First-principles data

At the HSE06 hybrid DFT level, Ba3P2S8 (P2_1/c) shows a theoretical least direct gap of 3.22 eV and a theoretical band gap with spin-orbit coupling of 3.22 eV.
According to HSE06 hybrid DFT, LiBa3RhO6 (C2/c) has a theoretical least direct gap of 1.41 eV.
At the r2SCAN+rVV10 level, Tl2U2S5 (Cmce) shows a theoretical least direct gap of 0.70 eV and a theoretical band gap with spin-orbit coupling of 0.53 eV.
At the HSE06 hybrid DFT level, Cs2TlCeSe4 (P2/m) shows a theoretical least direct gap of 0.66 eV.
According to HSE06 hybrid DFT, La2ONCl (C2/m) has a theoretical least direct gap of 3.45 eV and a theoretical band gap with spin-orbit coupling of 3.20 eV.
According to HSE06 hybrid DFT, K2NaFeO3 (Cmme) has a theoretical least direct gap of 4.00 eV.
According to GW (G0W0 from r2SCAN), ordered Hf0.5Zr0.5O2 (P-4m2) has a theoretical least direct gap of 6.46 eV, a quasiparticle weight at valence top of 0.78, a quasiparticle weight at conduction bottom of 0.82, a theoretical band gap with spin-orbit coupling of 6.38 eV and a theoretical least direct gap with spin-orbit coupling of 6.46 eV.
At the HSE06 hybrid DFT level, C11H8FeN4O7 (P-1) shows a theoretical least direct gap of 1.16 eV.
At the r2SCAN+rVV10 level, CaRuF6 (C2/m) shows a theoretical least direct gap of 0.80 eV.
According to r2SCAN+rVV10, C8H16Cl2S2Se (C2/c) has a theoretical least direct gap of 2.49 eV.
At the HSE06 hybrid DFT level, BSeCl (C2/m) shows a theoretical least direct gap of 2.98 eV and a theoretical band gap with spin-orbit coupling of 2.88 eV.
According to HSE06 hybrid DFT, Fr3As2Br9 (P-3m1) has a theoretical least direct gap of 2.61 eV, a theoretical band gap with spin-orbit coupling of 2.56 eV and a theoretical least direct gap with spin-orbit coupling of 2.56 eV.
At the r2SCAN+U+rVV10 level, Co2(SeO3)Cl2 (P2_1/m) shows a theoretical least direct gap of 3.00 eV.
According to HSE06 hybrid DFT, MgV3O9 (C2/c) has a theoretical least direct gap of 1.17 eV.
At the HSE06 hybrid DFT level, La3BiO7 (Cmcm) shows a theoretical least direct gap of 2.99 eV, a theoretical band gap with spin-orbit coupling of 2.76 eV and a theoretical least direct gap with spin-orbit coupling of 3.01 eV.
According to HSE06 hybrid DFT, LaIBr2 (Cmcm) has a theoretical least direct gap of 3.32 eV, a theoretical band gap with spin-orbit coupling of 2.92 eV and a theoretical least direct gap with spin-orbit coupling of 3.21 eV.
At the r2SCAN+rVV10 level, C6H4PbS2 (P2_1/c) shows a theoretical least direct gap of 1.43 eV and a theoretical band gap with spin-orbit coupling of 1.07 eV.
According to HSE06 hybrid DFT, WO2Cl2 (Pmc2_1) has a theoretical least direct gap of 3.27 eV, a theoretical band gap with spin-orbit coupling of 3.15 eV and a theoretical least direct gap with spin-orbit coupling of 3.19 eV. Experimentally, WO2Cl2 (Cc) has a band gap of 2.8 eV (UV-vis diffuse reflectance).
According to HSE06 hybrid DFT, FrCo5Se8 (C2/m) has a theoretical least direct gap of 0.84 eV, a theoretical band gap with spin-orbit coupling of 0.31 eV and a theoretical least direct gap with spin-orbit coupling of 0.73 eV.
At the HSE06 hybrid DFT level, K3ScIn2O6 (C2/m) shows a theoretical least direct gap of 4.48 eV and a theoretical band gap with spin-orbit coupling of 4.23 eV.
At the HSE06 hybrid DFT level, KMn(PO4)2 (P-1) shows a theoretical least direct gap of 1.09 eV.
According to HSE06 hybrid DFT, AgN2Br (Amm2) has a theoretical least direct gap of 3.31 eV and a theoretical band gap with spin-orbit coupling of 3.30 eV.
According to HSE06 hybrid DFT, Ca2YWO6 (C2/m) has a theoretical least direct gap of 1.56 eV.
According to r2SCAN+rVV10, Bi3ScSe6 (P2_1/m) has a theoretical least direct gap of 1.13 eV and a theoretical band gap with spin-orbit coupling of 0.35 eV.
At the r2SCAN meta-GGA level, K4NpO2(SO4)2Cl (P2/c) shows a theoretical least direct gap of 1.84 eV and a theoretical band gap with spin-orbit coupling of 1.60 eV.
At the HSE06 hybrid DFT level, Yb2GaAsO6 (C2/m) shows a theoretical least direct gap of 0.39 eV.
According to r2SCAN meta-GGA, Ac3CuGa2O9 (P-3m1) has a theoretical least direct gap of 0.96 eV and a theoretical band gap with spin-orbit coupling of 0.62 eV.
According to HSE06 hybrid DFT, KHoSiS4 (P2_1) (remark: 4f levels left out) has a theoretical least direct gap of 3.95 eV.
At the HSE06 hybrid DFT level, C10H8O4 (P-1) shows a theoretical least direct gap of 3.42 eV and a theoretical band gap with spin-orbit coupling of 3.37 eV.
At the r2SCAN+rVV10 level, RbPdAuCl6 (Cm) shows a theoretical least direct gap of 0.79 eV and a theoretical band gap with spin-orbit coupling of 0.80 eV.
According to r2SCAN+U, Li5UO5 (C2/m) has a theoretical least direct gap of 2.72 eV and a theoretical band gap with spin-orbit coupling of 2.31 eV.
According to HSE06 hybrid DFT, PuMoN3 (P2_1/m) has a theoretical least direct gap of 0.92 eV.